Simulation summary

Calculations on TiN (titanium nitride) in P6̄m2 (using the MoN cell parameters) with SevenNet-l3i5 (machine-learned potential) yield a K_0 of 224 GPa. When unstrained TiN (rock salt (B1), Fm-3m) is measured, the bulk modulus is 288 GPa.

Calculations on CaFeSb₂O₆ in R3 with HSE06 (remark: doubtful: the run may have ended in a false, metastable or unconverged electronic or spin state) yield a calculated VBM–CBM gap of 0.0 eV.

With mBEEF, we obtain for La9Rh2Sn3 in P-3m1 a DOS near E_F (about ±0.4 eV) of 0.935 states/eV per atom.

With r²SCAN, we obtain for HgMn3Se3Te in P3m1 (remark: not the ground state) an effective mass of electrons of 0.08 mₑ.

Calculations on TiRhCo₂ in P4/mmm with r²SCAN yield a VRH Poisson's ratio of 0.280, a polycrystalline longitudinal elastic wave velocity v_l of 6.638 km s⁻¹, a polycrystalline shear wave velocity of 3.669 km s⁻¹ and a θ_D from the mean sound velocity of 529.7 K.

Calculations on LaTa₂Si₂C in P4/mmm with vdW-DF2 yield a volume per atom of 19 Å³/atom.

With HISS, we obtain for UCo₄Sn in F4̄3m a DOS near E_F (about ±0.2 eV) of 0.476 states/eV per atom.

With HISS, we obtain for CoFe₇ in Fm3̄m a DOS near E_F (about ±0.2 eV) of 0.510 states/eV per atom, a spin polarization near the Fermi level of -55.18 % and a maximum local spin moment of 3.219 μB.

With LAK, we obtain for Nb₂C (diniobium carbide) in P3̄m1 (+2.25% (101̄0) biaxial strain) a DOS near E_F (about ±0.2 eV) of 0.304 states/eV per atom and a mean magnitude of the group velocity on the Fermi surface of 3.819 10⁵ m/s.

Calculations on C5H7N11O6 in P-1 with optB88-vdW yield a calculated minimum direct band gap of 1.673 eV.

With PBEsol, we obtain for Zr₃Co₂Cu in P4/mmm (-0.5% (001) biaxial strain) a calculated VBM–CBM gap of 0.0 eV.

Calculations on LiSb₃O₈ in C2/m with SevenNet-0 (machine-learned potential) yield a volume per atom of 15 Å³/atom. Measurements on LiSb3O8 (P21/c) find a volume of 11.20 Å³/atom (diffraction).

With WC, we obtain for KAsSn₂O₆ in Amm2 (at a pressure of 6 GPa) an effective mass of electrons of 0.40 mₑ.

With PET-OMAD-S (machine-learned potential), we obtain for Zr3Rh2Pt in P4/mmm a C11 of 164.4 GPa, a C12 of 168.1 GPa, a C13 of 163.6 GPa, a C33 of 190.3 GPa and a C44 of 36.57 GPa.

Calculations on AlGa4Sb3As2 in R3m with r²SCAN yield a volume per atom of 27 Å³/atom.

Calculations on TaNb2VN4 in Pmm2 (at 6 GPa) with PBEsol (remark: without LO-TO splitting) yield a highest-frequency Γ mode without LO–TO splitting of 679 1/cm.